Simulation summary

Formula  Space group  System  Method  Result  measured
D022 vanadium trialuminide  #139  -  MACE-MPA-0 (machine-learned potential)  elastic stiffness coefficient c44 100.3 GPa; Poisson's ratio (Voigt–Reuss–Hill average) 0.229; speed of sound (longitudinal, polycrystalline) 7.707 km s⁻¹; polycrystalline transverse sound velocity 4.568 km s⁻¹; θD from elastic constants 621.6 K  -
TiSnSe₄  #156  -  PET-MAD-S 1.6+D3(BJ) (machine-learned potential)  elastic stiffness coefficient c44 7.28 GPa; Poisson's ratio (Voigt–Reuss–Hill average) 0.267  -
Al₂Ni  #225  -  optB86b-vdW  elastic stiffness coefficient c44 51.85 GPa; Poisson's ratio (Voigt–Reuss–Hill average) 0.300; speed of sound (longitudinal, polycrystalline) 6.712 km s⁻¹; polycrystalline transverse sound velocity 3.589 km s⁻¹; θD from elastic constants 483.0 K  -
AlRuN2  R-3m  -  PET-MAD-S 1.6 (machine-learned potential)  elastic stiffness coefficient c44 180.8 GPa; Poisson's ratio (Voigt–Reuss–Hill average) 0.394  -
SrZrPd₄Si₄  #99  -  MACE-MPA-0 (machine-learned potential)  elastic stiffness coefficient c44 37.76 GPa; Poisson's ratio (Voigt–Reuss–Hill average) 0.373; speed of sound (longitudinal, polycrystalline) 4.831 km s⁻¹; polycrystalline transverse sound velocity 2.177 km s⁻¹; θD from elastic constants 281.6 K  -
SnSi₅  #156  -  GFN1-xTB (tight binding)  elastic stiffness coefficient c44 30.61 GPa; Poisson's ratio (Voigt–Reuss–Hill average) 0.295; Vickers hardness HV from an empirical formula 5.475 GPa; speed of sound (longitudinal, polycrystalline) 6.374 km s⁻¹; polycrystalline transverse sound velocity 3.439 km s⁻¹; θD from elastic constants 399.6 K  -
SrAl₂Ag  #123  -  PET-OMat-S (machine-learned potential)  elastic stiffness coefficient c44 39.50 GPa; Poisson's ratio (Voigt–Reuss–Hill average) 0.285  -
TeMoO₆  #123  -  SevenNet-0 (machine-learned potential)  elastic stiffness coefficient c44 58.31 GPa  -
VWN2  P-3m1  -  PET-OMat-S (machine-learned potential)  elastic stiffness coefficient c44 284.3 GPa; Poisson's ratio (Voigt–Reuss–Hill average) 0.228; speed of sound (longitudinal, polycrystalline) 7.577 km s⁻¹; polycrystalline transverse sound velocity 4.498 km s⁻¹; θD from elastic constants 700.4 K  -
face-centered cubic lead  -  -  DFT (LDA)  elastic stiffness coefficient c44 16.28 GPa  C44 = 14.98 GPa (fcc, single crystal, 296 K)
niobium arsenide  #109  -  PET-OMAD-S (machine-learned potential)  elastic stiffness coefficient c44 75.81 GPa; Poisson's ratio (Voigt–Reuss–Hill average) 0.291; speed of sound (longitudinal, polycrystalline) 5.612 km s⁻¹; polycrystalline transverse sound velocity 3.045 km s⁻¹; θD from elastic constants 391.9 K  Debye temperature = 450 K (Weyl semimetal phase, single crystal, calorimetric, thermal relaxation calorimetry)
MoMn₂Si  #225  -  DFT-PBEsol  elastic stiffness coefficient c44 128.3 GPa; Poisson's ratio (Voigt–Reuss–Hill average) 0.305; speed of sound (longitudinal, polycrystalline) 7.411 km s⁻¹; polycrystalline transverse sound velocity 3.925 km s⁻¹; θD from elastic constants 575.1 K  -
Mg₂HfSiO₆  #146  using the Mg₂TiSiO₆ cell parameters  MACE-MPA-0 (machine-learned potential)  elastic stiffness coefficient c44 90.79 GPa; Poisson's ratio (Voigt–Reuss–Hill average) 0.273; speed of sound (longitudinal, polycrystalline) 7.350 km s⁻¹; polycrystalline transverse sound velocity 4.109 km s⁻¹; θD from elastic constants 636.5 K  -
CsSr₂AsI₂  #187  -  PET-MAD-S 1.6 (machine-learned potential)  elastic stiffness coefficient c44 14.29 GPa; Poisson's ratio (Voigt–Reuss–Hill average) 0.333; speed of sound (longitudinal, polycrystalline) 2.717 km s⁻¹; polycrystalline transverse sound velocity 1.359 km s⁻¹; θD from elastic constants 131.8 K  -
Ga₃P₂As  #119  -  MACE-MPA-0+D3(BJ) (machine-learned potential)  elastic stiffness coefficient c44 53.84 GPa; Poisson's ratio (Voigt–Reuss–Hill average) 0.286; Vickers hardness HV from an empirical formula 6.230 GPa; speed of sound (longitudinal, polycrystalline) 5.509 km s⁻¹; polycrystalline transverse sound velocity 3.014 km s⁻¹; θD from elastic constants 362.2 K  -
tellurium diiodide  #136  -  DFT (LDA)  elastic stiffness coefficient c44 -1.28 GPa  -